First-principles data

crystal	symmetry	method	calculated minimum direct band gap [eV]	experiment
cubic K₂SiF₆	-	HSE06@PBE	9.462	optical gap 9.6 eV (powder, 7.3 K, exciton peak in synchrotron VUV luminescence excitation spectrum)
Mg₅ZnO₆	Cm	DFT (r2SCAN)	3.588	-